Simulation summary

triclinic YbNaP₂S₆ (No. 2) / vdW-DF3-opt2 / calculated band gap: 0.00 eV
orthorhombic VCu₂RbS₄ (No. 40) / rev-vdW-DF2 / calculated band gap: 1.08 eV; vs experiment: band gap 1.45 eV (optical measurement)
defect chalcopyrite zinc indium telluride / PBE0 / calculated band gap: 2.32 eV; vs experiment: band gap 1.4 eV (roughly, a direct gap, at an unstated temperature, by optical absorption)
orthorhombic Ba₄B₁₁O₂₀F (No. 36) / rev-vdW-DF2 / calculated band gap: 4.91 eV
ZnAl2O4 spinel (Fd-3m), on the r2SCAN structure / HSE06 / calculated band gap: 5.99 eV
monoclinic BiCsGeS₄ (No. 14), on the r2SCAN+rVV10 structure / G0W0 from HSE06 / calculated band gap: 3.11 eV; vs experiment: BiCsGeS4 (monoclinic): band gap 2.28 eV
A-type praseodymium sesquioxide, on the r2SCAN structure / B3LYP (remark: 4f levels left out) / calculated band gap: 5.59 eV; vs experiment: optical gap 3.9 eV (at an unstated temperature, on a single crystal)
monoclinic SnBa₂CsS₄Cl (No. 14), on the r2SCAN+rVV10 structure / G0W0 from r²SCAN / calculated band gap: 4.51 eV; vs experiment: SnBa2CsS4Cl (α, monoclinic): band gap 2.6 eV